Computed values

According to rigid-ion Morse (force field), ZnNiTi2O6 (zinc nickel titanium oxide) (space group R3, No. 146) (remark: without LO-TO splitting) has a highest phonon wavenumber at q = 0 (without LO–TO splitting) of 800 cm-1.
According to GGA-PBEsol, ordered Sn0.5Ge0.5S0.5Te0.5 (space group R3m, No. 160) (-3.6% equibiaxial strain in (0001)) (remark: without LO-TO splitting) has a highest phonon wavenumber at q = 0 (without LO–TO splitting) of 207 cm-1.
According to PET-OMAD-S (machine-learned potential), SnSi3 (space group R3m) (on the lattice of GeSi3) (remark: without LO-TO splitting) has a highest phonon wavenumber at q = 0 (without LO–TO splitting) of 522 cm-1.
According to GGA-PBEsol, InTe (indium telluride) (space group Fm-3m, No. 225) (at 1 GPa) (remark: without LO-TO splitting) has a highest phonon wavenumber at q = 0 (without LO–TO splitting) of 95 cm-1.
According to MACE-MPA-0 (machine-learned potential), IrPt3Si4 (iridium platinum silicide) (space group I4mm, No. 107) (remark: without LO-TO splitting) has a highest phonon wavenumber at q = 0 (without LO–TO splitting) of 360 cm-1.
According to SevenNet-l3i5+D3(BJ) (machine-learned potential), Mo4S4SeTe3 (space group Cm) (remark: without LO-TO splitting) has a highest phonon wavenumber at q = 0 (without LO–TO splitting) of 424 cm-1.
At the GGA-PBEsol level, a two-dimensional crystal of SnSeTe (both in-plane lattice constants changed by +3.6%) (remark: without LO-TO splitting) shows a highest phonon wavenumber at q = 0 (without LO–TO splitting) of 208 cm-1.
According to GFN1-xTB (tight binding), SnMo3S8 (space group P-6m2) (remark: doubtful: it relaxed to a cell whose proportions differ from the given one's by over 8%; without LO-TO splitting) has a highest phonon wavenumber at q = 0 (without LO–TO splitting) of 401 cm-1.
According to PW91, h-ScN (space group P63/mmc) (remark: without LO-TO splitting) has a highest phonon wavenumber at q = 0 (without LO–TO splitting) of 502 cm-1. In the lab, ScN (Fm-3m) shows a highest zone-centre phonon of 340.7 cm⁻¹ (film, spectroscopic ellipsometry).
At the GGA-PBEsol level, SrMg2N2 (space group P4mm) (-1.5% uniaxial strain along [100], other dimensions held) (remark: without LO-TO splitting) shows a highest phonon wavenumber at q = 0 (without LO–TO splitting) of 642 cm-1.
At the Stillinger-Weber (force field) level, ordered ZnS0.5Se0.5 (space group P6_3mc, No. 186) (+3% biaxial strain in (0001), no Poisson relaxation) (remark: without LO-TO splitting) shows a highest phonon wavenumber at q = 0 (without LO–TO splitting) of 420 cm-1.
According to PET-OMat-S (machine-learned potential), RuCuAl12 (space group Amm2) (at 2.5 GPa) (remark: without LO-TO splitting) has a highest phonon wavenumber at q = 0 (without LO–TO splitting) of 432 cm-1.